Simulation summary

* BaAs2P in C2/m: HSE06 computed least direct gap 1.44 eV
* AlCaGeH in R-3m: r2SCAN+rVV10 net magnetic moment 0.00 μB per atom
* TlHg2F3 in P4/nmm: HSE06 band gap by HSE06 2.95 eV
* Be$_2$Ca$_3$Rh$_2$Si$_4$ in Immm: r2SCAN density 3.89 g/cm³, energy above competing phases 55 meV/atom, cohesive energy 4.60 eV/atom, states at Fermi level 0.34 per eV per atom
* AlSeCl in Pnnm: G0W0 with the Bethe-Salpeter equation (from r2SCAN) computed optical gap by G0W0 and the Bethe-Salpeter equation 5.29 eV, energy of the lowest direct exciton by G0W0 and the Bethe-Salpeter equation 5.36 eV, computed binding energy of the exciton that the optical gap counts 0.52 eV
* HKMnO in I2$_1$2$_1$2$_1$: r2SCAN+rVV10 formation energy -1.09 eV per atom
* NpSi$_2$Th$_2$ in P4/mbm: r2SCAN largest atomic moment 3.97 μB, magnetisation 0.00 T, size of the spin polarisation at Fermi level 0.0 %, lead of parallel spins over the best other order -47 meV per magnetic atom
* Na$_2$Nb$_4$O$_{11}$ in C2/m: r2SCAN net magnetic moment 0.00 μB per atom
* AcCoO$_3$ in R-3c, without spin polarization: r2SCAN+U bulk modulus 194 GPa
* CdCr$_8$Ge$_3$Se$_{16}$ in R3m: r2SCAN largest atomic moment 3.03 μB, magnetisation 0.44 T, size of the spin polarisation at Fermi level 100 %, lead of parallel spins over the best other order 15 meV per magnetic atom
* Br$_6$Rb$_2$Se in Fm-3m: r2SCAN+rVV10 net magnetic moment 0.00 μB per atom
* monoclinic Br$_6$K$_2$Re: r2SCAN+rVV10 formation energy -1.18 eV per atom [observed: Br6K2Re (Fm-3m): formation enthalpy -1036 kJ/mol (solution thermochemistry)]
* NiP$_2$Rb$_2$ in Pmma: r2SCAN net magnetic moment 0.00 μB per atom
* Br$_4$INbXe in P-1, without spin polarization: r2SCAN+rVV10 computed least direct gap 1.50 eV
* BrOTi in Pmmn: r2SCAN+rVV10 volume 18.6 Å³ per atom [observed: volume 18.77 Å³/atom (diffraction)]
* TiMnCo2H in Immm, transition: Curie: r2SCAN linear response, mean field mean-field Curie temperature by linear response 1635 K
* Sr2Au9Cd8 in R-3m: r2SCAN volume 21.2 Å³ per atom
* ThMnSi2 in Cmcm: r2SCAN formation energy -0.63 eV per atom
* Au$_2$Ga$_6$Pd in I4/mmm: r2SCAN volume 18.4 Å³ per atom
* C$_2$Re$_2$U in P-3m1: r2SCAN formation energy -0.09 eV per atom
* K$_2$Mo$_3$Se$_6$W$_3$ in P31m: HSE06 computed band gap 0.63 eV
* Gd2CuP2 in P63/mmc: r2SCAN largest atomic moment 7.05 μB, magnetisation 0.00 T, size of the spin polarisation at Fermi level 0.0 %, lead of parallel spins over the best other order -6 meV per magnetic atom
* Br$_2$Gd$_2$S in R-3m: r2SCAN+rVV10 volume 26.5 Å³ per atom
* EuGa2H8 in I-4: r2SCAN net magnetic moment 0.64 μB per atom
* F$_7$FeMnNa in Imma: r2SCAN+U formation energy -2.77 eV per atom
* B$_6$Co$_2$Lu in Immm: r2SCAN formation energy -0.44 eV per atom
* Br$_2$Cl$_6$ISb in C2: HSE06 computed least direct gap 2.73 eV
* AlNaS$_2$ in I-42d: r2SCAN electronic permittivity by r2SCAN 3.75
* O$_4$Sr$_2$Ti (001) surface in Pnma: r2SCAN surface energy 0.88 J/m²
* AgHfRbTe$_3$ in P2$_1$/m: r2SCAN+rVV10 shear modulus 14 GPa, Young's modulus 35 GPa
* Ba$_3$Mg$_3$Sb$_4$ in I-43d: r2SCAN+rVV10 formation energy -0.83 eV per atom
* FeMnO$_2$ in I4$_1$/a: r2SCAN+U volume 10.6 Å³ per atom